- TiTaO4 in Cmc21, No. 36: MACE-MPA-0 (machine-learned potential) (remark: without LO-TO splitting) highest zone-center phonon frequency 876 cm-1
- GeF4 in I-43m, No. 217, at 3 GPa: DFT (LDA) median energy of the optical transitions 12.82 eV
- TaCu2Al5 in I4/mmm, No. 139: DFT-PBEsol formation energy -0.19 eV/atom
- Cs2Te5 in C2/m, No. 12: DFT-r2SCAN hole mass (harmonic mean over directions) 0.430 m_e
- AlFeO3 in R-3c, No. 167: DFT-PBEsol (remark: doubtful) reflectance at 589 nm 29.21 %, refractive index at 589 nm 1.970, extinction coefficient at 589 nm 1.520, refractive index at 193 nm 1.817, extinction coefficient at 193 nm 1.563
- ScPt2Si2 in I4/mmm, No. 139, on the lattice of TbPt2Si2: optB86b-vdW+U+SOC density of states within about 0.2 eV of the Fermi level 0.646 states/eV per atom
- Sc3In2Ga2N7 in R3m: DFT-HSE06 formation energy -0.83 eV/atom
- KPbGeO3F in P-6m2, No. 187: DFT-HSE06 density 4.628 g/cm³, mean distance to the nearest neighbour 2.040 Å, lattice constant a 5.853 Å, lattice constant c 4.667 Å, mean distance from the K site to its 6 nearest neighbours 2.885 Å
- ZnTi4In5 in P4/mmm, No. 123: MACE-MPA-0 (machine-learned potential) formation energy -0.08 eV/atom
- TaRu3 in Pmm2, No. 25: DFT-r2SCAN density 13.75 g/cm³, mean distance to the nearest neighbour 2.686 Å, lattice constant a 2.855 Å, lattice constant b 4.371 Å, lattice constant c 4.684 Å, mean distance from the Ta site to its 12 nearest neighbours 2.750 Å
- Cd6SnSiNF in F-43m, No. 216: PET-MAD-S 1.6 (machine-learned potential) lowest optical phonon at the zone centre (negative if imaginary) -76.31 cm⁻¹
- MgYAg2 in P63/mmc, No. 194: r²SCAN+rVV10 density of states within about 0.2 eV of the Fermi level 0.690 states/eV per atom
- Ni12AlP3 in P4/mmm, No. 123, -1.6% biaxial strain in the (100) plane: HISS volume 10.1 Å³/atom
- PtNi2In4 in R-3m, No. 166, +1.5% uniaxial strain along [0001]: DFT-r2SCAN density of states within about 0.2 eV of the Fermi level 0.515 states/eV per atom, energy relative to the unstrained cell 0.566 meV/atom, uniaxial stress, positive in tension 0.660 GPa
- La4Ti3O12 in R-3, No. 148: TM calculated band gap 3.03 eV; vs lab value: optical gap 3.9 eV (at an unstated temperature, from a diffuse-reflectance Tauc plot, on a powder)
- La2MoO6 in I-42m, No. 121, at 12 GPa: DFT-PBEsol (remark: doubtful) hole mass (harmonic mean over directions) 1.857 m_e
- ordered Ge0.2Si0.8 in I41/amd, No. 141: DFT (LDA) shear modulus (Hill average) 64.63 GPa, Young's modulus (Hill average) 157.3 GPa, elastic constant C11 187.1 GPa, elastic constant C12 31.31 GPa, elastic constant C13 59.60 GPa; vs lab value: Ge0.2Si0.8 (alloy, Fd-3m): Young's modulus 141 GPa (polycrystal, n-type, ball milled, spark plasma sintered, nanoindentation)
- LuAuPd4 in F-43m: DFT-PBEsol volume 16.6 Å³/atom
- LaAlP2O6 in R-3m, No. 166: DFT-HSE06 (remark: doubtful: it includes the strain energy of another functional's geometry) formation energy -2.69 eV/atom
- Sc3P2Bi in P63/mmc, No. 194: TASK density of states within about 0.4 eV of the Fermi level 0.332 states/eV per atom
- TaCu3Al in Cmcm, No. 63: EAM (force field) (remark: doubtful: it relaxed to a cell whose proportions differ from the given one's by over 8%) volume 13.9 Å³/atom
- Zr6N6TeS2 in P-31m: DFT-HSE06 calculated smallest direct gap 1.124 eV, shear modulus (Hill average) 83.49 GPa, Young's modulus (Hill average) 213.6 GPa, elastic constant C11 273.8 GPa, elastic constant C12 130.5 GPa, elastic constant C13 94.82 GPa
- CrRuFe2 in P4/mmm: AM05+SOC (remark: doubtful) density of states within about 0.2 eV of the Fermi level 1.175 states/eV per atom, largest spin moment on one atom 1.259 μB, largest orbital moment on one atom, in size 0.038 μB
- K2NiF4-type Sr2SnO4 in I4/mmm, No. 139, -3% uniaxial strain along [110]: DFT-r2SCAN energy relative to the unstrained cell 7.501 meV/atom, uniaxial stress, positive in tension -5.249 GPa